{"compound": "LaPdSi", "space_group": "P-6m2", "method": "HISS+SOC", "remark": "without LO-TO splitting", "highest Γ-point phonon frequency [cm⁻¹]": 300}
{"compound": "HfZrW₄", "space_group": "F4̄3m", "method": "AM05", "volume [Å^3/atom]": 18.0}
{"compound": "Ca₂FeO₃", "space_group": "P3̄m1", "method": "TASK", "largest on-site spin moment [μ_B]": 3.679}
{"compound": "InAl₃AsSb₃", "space_group": "P3m1", "method": "hybrid DFT (HSE06)", "formation energy from the elements [eV/atom]": -0.29}
{"compound": "InGaBi₂S₂", "space_group": "Cm", "method": "BEEF-vdW", "volume [Å^3/atom]": 31.8}
{"compound": "CsNaMg₂Sb₂", "space_group": "P3̄m1", "method": "DFT (r2SCAN)", "m_e* [m0]": 0.32}
{"compound": "CdCN2", "space_group": "R-3m", "system": "+1.5% shear strain between [0001] and [11-20]", "method": "PET-OMat-S (machine-learned potential)", "remark": "without LO-TO splitting", "highest Γ-point phonon frequency [cm⁻¹]": 2028}
{"compound": "In₃Al₂GaP₆", "space_group": "C2/m", "method": "MS-B86bl", "volume [Å^3/atom]": 18.6}
{"compound": "CsCuS", "space_group": "Cmcm", "method": "MACE-MPA-0 (machine-learned potential)", "G_Hill [GPa]": 5.46, "VRH-averaged elastic modulus E [GPa]": 14.62, "polycrystalline Poisson's ratio ν (Hill average)": 0.339, "longitudinal wave velocity of the polycrystalline aggregate [km s⁻¹]": 2.654, "S-wave velocity of the polycrystalline material [km s⁻¹]": 1.310, "Debye temperature Θ_D from the average sound velocity [K]": 128.3}
{"compound": "NbGe", "space_group": "P6₃/mmc", "method": "TM", "electronic DOS in a window of about ±0.2 eV centered on the Fermi energy [states/eV per atom]": 0.894, "mean Fermi speed [10⁵ m/s]": 4.451}
{"compound": "BaNiS₃", "space_group": "P6₃/mmc", "method": "DFT-PBEsol", "remark": "without LO-TO splitting", "highest Γ-point phonon frequency [cm⁻¹]": 360}
{"compound": "Ti2RuNiAl2", "space_group": "P-6m2", "method": "PET-OMat-S (machine-learned potential)", "remark": "without LO-TO splitting", "highest Γ-point phonon frequency [cm⁻¹]": 360}
{"compound": "BaCdB₂O₅", "space_group": "C2", "method": "DFT-PBEsol", "volume [Å^3/atom]": 13.7}
{"compound": "IrCuMg₄", "space_group": "P4/mmm", "method": "DFT (r2SCAN)", "electronic DOS in a window of about ±0.2 eV centered on the Fermi energy [states/eV per atom]": 0.327, "direction-averaged ω_p [eV]": 5.636, "free-carrier plasma energy in the ab plane [eV]": 5.652, "Drude ħω_p (c-axis component) [eV]": 5.603, "orientationally averaged ρλ figure of merit [10⁻¹⁶ Ω m²]": 13.77, "resistivity–mean free path product in the basal plane [10⁻¹⁶ Ω m²]": 13.73}
{"compound": "SnSi₃Ge₆", "space_group": "Cm", "system": "at 2 GPa", "method": "PET-OMat-S (machine-learned potential)", "remark": "without LO-TO splitting", "highest Γ-point phonon frequency [cm⁻¹]": 395}
{"compound": "PdPtSe₂", "space_group": "Pmmm", "method": "MS-PBEl", "formation energy from the elements [eV/atom]": -0.26}
{"compound": "trigonal Se", "method": "r²SCAN+D3(BJ)", "remark": "without LO-TO splitting", "highest Γ-point phonon frequency [cm⁻¹]": 234, "observed": "highest zone-centre phonon 237 cm⁻¹ (Raman-active A1 mode)"}
{"compound": "FePtSi₂", "space_group": "P4/mmm", "method": "hybrid DFT (HSE06)", "volume [Å^3/atom]": 12.7}
{"compound": "Ba2LuAsO6", "space_group": "Fm-3m", "method": "DFT-PBEsol", "compression modulus [GPa]": 156}
{"compound": "AuCoSe₂", "space_group": "P6₃/mmc", "system": "on the lattice of AuCoS2", "method": "PET-MAD-S 1.6 (machine-learned potential)", "remark": "without LO-TO splitting", "highest Γ-point phonon frequency [cm⁻¹]": 392}
{"compound": "BeZn₂Se₃", "space_group": "Imm2", "system": "on the lattice of BeZn2S3", "method": "DFT (r2SCAN)", "remark": "without LO-TO splitting", "highest Γ-point phonon frequency [cm⁻¹]": 597, "observed": "unstrained BeZn2Se3 (alloy, F-43m): highest zone-centre phonon 466 cm⁻¹ (Raman backscattering)"}
{"compound": "CdGa4Sb4S", "space_group": "R3m", "method": "DFT (r2SCAN)", "theoretical min. direct gap [eV]": 0.383}
{"compound": "InSc3Ag2", "space_group": "P4/mmm", "method": "DFT (r2SCAN)", "wavenumber of the lowest-lying optical phonon at the Brillouin zone centre (negative if imaginary) [cm⁻¹]": 75.11}
{"compound": "NiAl3", "space_group": "P-1", "method": "DFT (LDA)", "volume [Å^3/atom]": 13.3}
{"compound": "HfZrNbTe₆", "space_group": "P3m1", "system": "+0.8% biaxial strain in the (0001) plane", "method": "r²SCAN+SOC", "theoretical band gap [eV]": 0.00}
{"compound": "AgCu₂Sn₂", "space_group": "P6̄m2", "system": "on the lattice of PdCu2Sn2", "method": "rVV10", "electronic DOS in a window of about ±0.2 eV centered on the Fermi energy [states/eV per atom]": 0.383}
{"compound": "NiAgCu3", "space_group": "Imm2", "system": "-1.5% biaxial strain in the (001) plane", "method": "DFT-PBEsol", "volume [Å^3/atom]": 12.1}
{"compound": "InScAl₂Sb₄", "space_group": "I4̄", "system": "on the lattice of InGaAl2Sb4", "method": "DFT (LDA)", "theoretical min. direct gap [eV]": 1.024}
{"compound": "MnTe", "space_group": "Cmc2₁", "system": "-1.2% biaxial strain in the (100) plane", "method": "DFT (LDA)", "largest on-site spin moment [μ_B]": 4.459, "observed": "unstrained MnTe (NiAs type, P63/mmc): ordered moment 5 μB (for Mn)"}
{"compound": "zinc-blende SiGe", "space_group": "F4̄3m", "system": "+0.5% biaxial strain in the (111) plane", "method": "hybrid DFT (HSE06)", "theoretical band gap [eV]": 1.11, "observed": "Si0.5Ge0.5 (alloy, amorphous): optical gap 1.43 eV (film, hydrogenated a-Si,Ge:H, about 50 at.% Ge, magnetron sputtered, Tauc plot)"}
{"compound": "Mg₂GeSiP₄", "space_group": "I4̄", "method": "DFT (r2SCAN)", "remark": "without LO-TO splitting", "highest Γ-point phonon frequency [cm⁻¹]": 470}
{"compound": "LiBa₂NS", "space_group": "P4/mmm", "method": "WC", "electronic DOS in a window of about ±0.2 eV centered on the Fermi energy [states/eV per atom]": 0.178}